Calculated properties

Ba3Bi2TeO9 [P-3c1], on the r2SCAN structure / B3LYP / calculated band-gap energy: 3.62 eV
C₂Ca [I4/mmm] / r²SCAN+D3 / calculated band-gap energy: 1.59 eV
CsI₃Sn [Pnma] / r²SCAN0 (remark: it relaxed far from the starting structure) / calculated band-gap energy: 1.77 eV
CO₃Rb₂ [P2₁/c] / r²SCAN+D3 / calculated band-gap energy: 4.35 eV
AsCs₃Nb₂Se₁₁ [Cc], at the r2SCAN+rVV10 geometry / PBE0 / calculated band-gap energy: 2.60 eV
Ag₂KPS₄ [I-42m] / r²SCAN0 / calculated band-gap energy: 3.30 eV [lab value: band gap = 2.92 eV (powder, optical absorption edge)]
paraelectric ISSb [Pnma], at the r2SCAN+rVV10 geometry / G₀W₀@PBE / calculated band-gap energy: 2.32 eV [lab value: band gap = 1.89 eV (paraelectric orthorhombic Pnma, single crystal, 300 K, optical absorption spectroscopy)]
NaInSe2 [R-3m], on the r2SCAN structure / HISS / calculated band-gap energy: 2.15 eV